Simulation summary

ScYPt2 (space group P4/mmm)
functional: HSEsol+SOC
N(E) within ~0.2 eV of EF: 0.452 states/eV per atom
average Fermi velocity: 7.648 10⁵ m/s

SrMg5 (space group P6/mmm)
functional: PBEsol
N(E) within ~0.2 eV of EF: 0.576 states/eV per atom

Ga3BP4 (space group #160), [0001] axis strained uniaxially by +1%
functional: GW (G0W0 from HSE06)
calculated electronic band gap: 1.87 eV

indium gallium aluminum nitride InGaAl2N4 (space group #121), -1.2% isotropic strain within the (001) plane
functional: PBEsol
E_strained − E_unstrained: 2.641 meV atom⁻¹
average in-plane normal stress (+ tensile, − compressive): -2.848 GPa

LaPt2In2B (space group P4/mmm)
functional: HSE06
minimum optical phonon frequency ω_min at the Γ point (imaginary modes negative): -77.41 1/cm

CdPb3STe3 (space group #160)
functional: PBEsol
minimum optical phonon frequency ω_min at the Γ point (imaginary modes negative): 40.01 1/cm

magnesium indium tin arsenide MgIn2SnAs4 (space group #121)
functional: PBEsol
cell volume per atom: 27.8 Å³/atom

AgCsAsCl6 (space group #5)
functional: SevenNet-l3i5 (machine-learned potential)
cell volume per atom: 34.3 Å³/atom

NiAg7 intermetallic (space group #225)
functional: SCAN
calculated electronic band gap: 0.00 eV

MgGa2S4 (space group P-42m)
functional: PBEsol+D3
remark: without LO-TO splitting
highest phonon wavenumber at q = 0 (without LO–TO splitting): 382 1/cm

ilmenite nickel titanium trioxide (space group #148), [0001] axis strained uniaxially by -0.5%
functional: HSE06
remark: not the ground state; without LO-TO splitting
highest phonon wavenumber at q = 0 (without LO–TO splitting): 724 1/cm
measured: unstrained NiTiO3 (R-3): highest zone-centre phonon = 705 cm⁻¹ (powder, Raman spectroscopy)

zirconium nickel boride ZrNiB4 (space group #65)
functional: PBEsol+DMFT
largest long-lived d-shell local moment in the paramagnetic state: 0.075 μB
largest unscreened (instantaneous) d-shell local moment: 1.073 μB
m*/m_band: 1.143